HSE06, corrected for spin-orbit coupling run on demicheleite-(Br) (BiSBr) finished: formation energy = -0.47 eV per atom [experiment: formation enthalpy = -168 kJ/mol (give or take 0.02, at 298 K, from decomposition pressures)]
RPA run on scheelite-type CaMoO4 (I41/a, #88), on the r2SCAN structure finished: formation energy = -2.63 eV per atom [experiment: formation enthalpy = -1544.6 kJ/mol (298 K)]
r2SCAN0 run on PrFe4P12 (Im-3) finished: formation energy = -0.33 eV per atom
r2SCANh run on chalcopyrite CuFeS2 finished: formation energy = -0.60 eV per atom [experiment: formation enthalpy = -190.4 kJ/mol (tetragonal, 298 K)]
HSE06, corrected for spin-orbit coupling run on Na2IrO3 (C2/m) finished: formation energy = -1.25 eV per atom
hybrid DFT (HSE06) run on ferroelectric LiNbO3 finished: formation energy = -2.66 eV per atom [experiment: formation enthalpy = -1338 kJ/mol]
MS2 run on monoclinic KYbW2O8 finished: formation energy = -2.49 eV per atom
DFT (PBE) run on CrVO4-type InVO4 finished: formation energy = -2.05 eV per atom
hybrid DFT (HSE06) run on orthorhombic LaInO3 finished: formation energy = -2.61 eV per atom
PET-OMATPES (a learned potential that was trained on r2SCAN), at its own relaxed structure and not DFT's run on siderite (FeCO3) (R-3c, #167) finished: formation energy = -1.40 eV per atom [experiment: formation enthalpy = -740.6 kJ/mol (298 K)]
DFT (r2SCAN) run on pyrite-type NiS2 (Pa-3, #205) finished: formation energy = -0.44 eV per atom [experiment: formation enthalpy = -125 kJ/mol]
PBE+D3 run on columbite-type NiNb2O6 (remark: D3 may have made this false) finished: formation energy = -2.23 eV per atom